Formula & Symmetry & System & Functional & Remark & Result & expt. \\
\hline
KLiNb2O6 & R3m & +0.8% biaxial strain in the (0001) plane & DFT-PBEsol & doubtful & hole mass (harmonic mean over directions) 2.068 m_e & - \\
MnNiSb$_2$S$_6$ & #5 & - & rev-vdW-DF2 & - & density 4.479 g/cm³; mean distance to the nearest neighbour 2.365 Å; lattice constant a 6.364 Å; lattice constant b 10.78 Å; lattice constant c 6.332 Å; β of the conventional cell 110.3 ° & - \\
Cd$_2$Mg$_6$S$_5$Se$_3$ & #156 & - & PBEsol+D3(BJ) & - & calculated smallest direct gap 1.329 eV & - \\
Ga$_8$PAs$_6$Sb & #25 & -2% biaxial strain in the (001) plane & GFN1-xTB (tight binding) & - & volume 24.0 Å³/atom & - \\
Si$_4$C$_3$Ge & #38 & +0.8% uniaxial strain along [010] & DFT-r2SCAN & - & density of states within about 0.2 eV of the Fermi level 0.094 states/eV per atom; energy relative to the unstrained cell 0.672 meV/atom; uniaxial stress, positive in tension 2.170 GPa & - \\
TaW2MoSe8 & Pmm2 & - & rev-vdW-DF2 & doubtful: it includes the strain energy of another functional's geometry & formation energy -0.62 eV/atom & - \\
Zr$_2$TiPtSi$_4$ & #6 & +2% biaxial strain in the (100) plane & DFT-r2SCAN & - & longest distance from Si to its first shell of neighbours 3.189 Å; strain normal to the (100) plane -1.786 % & - \\
HgZn5Te6 & Cm & -3% biaxial strain in the (100) plane, other dimensions held & DFT-PBEsol & - & hole mass (harmonic mean over directions) 0.174 m_e; energy relative to the unstrained cell 21.14 meV/atom; mean in-plane stress, positive in tension -4.051 GPa & - \\
SnSiGeO$_6$ & #1 & -4.5% biaxial strain in the (001) plane & DFT-PBE & - & electron effective mass 0.47 m_e & - \\
MnP-type PtSi & - & +1% uniaxial strain along [010] & revPBE & - & density of states within about 0.2 eV of the Fermi level 0.226 states/eV per atom & - \\
AgCu2Ga & P4/mmm & +3% biaxial strain in the (001) plane, other dimensions held & DFT-r2SCAN & - & density of states within about 0.2 eV of the Fermi level 0.274 states/eV per atom; mean Fermi velocity 10.70 10⁵ m/s; mean in-plane stress, positive in tension 6.753 GPa & - \\
VW$_3$ & #65 & +0.5% biaxial strain in the (001) plane & DFT-PBEsol & - & lattice constant a 3.127 Å; lattice constant b 4.457 Å; lattice constant c 8.679 Å; density 16.54 g/cm³; mean distance to the nearest neighbour 2.650 Å; shortest distance from W to its first shell of neighbours 2.625 Å & - \\
ScTaInC & #156 & P3m1 order with 17% unlike pairs & SCAN & - & density of states within about 0.4 eV of the Fermi level 0.329 states/eV per atom & - \\
Hf$_2$ZrSe$_6$ & #164 & +1.2% biaxial strain in the (0001) plane & DFT-r2SCAN & - & calculated smallest direct gap 1.201 eV & - \\
Na$_2$TeO$_3$ & #28 & +0.75% uniaxial strain along [100] & RPBE & - & electron effective mass 0.97 m_e & - \\
NaAlSi & P4/nmm & +2.25% biaxial strain in the (001) plane, other dimensions held & DFT-PBEsol & - & mean distance to the nearest neighbour 2.771 Å; shortest distance from Na to its first shell of neighbours 3.147 Å; longest distance from Na to its first shell of neighbours 3.583 Å & - \\
Mg$_4$GeSiO$_8$ & #82 & - & DFT-PBEsol & - & volume 11.6 Å³/atom & - \\
W$_2$MoN$_3$ & #38 & - & MACE-MPA-0 (machine-learned potential) & - & shear modulus (Hill average) 213.0 GPa; Young's modulus (Hill average) 552.8 GPa & - \\
WTe2 & - & sheet, +0.8% uniaxial strain in its plane, at right angles to a shortest lattice vector & DFT-PBEsol & - & mean distance to the nearest neighbour 2.708 Å; height between the outermost atoms 3.612 Å; shortest distance from W to its first shell of neighbours 2.708 Å; longest distance from W to its first shell of neighbours 2.713 Å; transverse strain in the plane -0.111 % & - \\
SnSSe & - & sheet, +1.6% biaxial strain in its plane & PBE+rVV10L & doubtful & ionization potential 6.52 eV & - \\
LaPbAlNbO6 & F-43m & -4.5% biaxial strain in the (001) plane, other dimensions held & DFT-PBE & - & density of states within about 0.2 eV of the Fermi level 0.467 states/eV per atom; energy relative to the unstrained cell 72.33 meV/atom; mean in-plane stress, positive in tension -23.78 GPa & - \\
SnSi$_4$C$_5$ & #119 & - & GFN1-xTB (tight binding) & - & calculated smallest direct gap 2.148 eV & - \\
rock-salt CdTe & - & - & PET-MAD-S 1.6 (machine-learned potential) & - & volume 28.2 Å³/atom & CdTe (F-43m): volume 34.01 Å³/atom (diffraction) \\
BaSrZr$_2$O$_6$ & #44 & -2% biaxial strain in the (010) plane & HSE06@PBE & - & calculated smallest direct gap 5.611 eV & - \\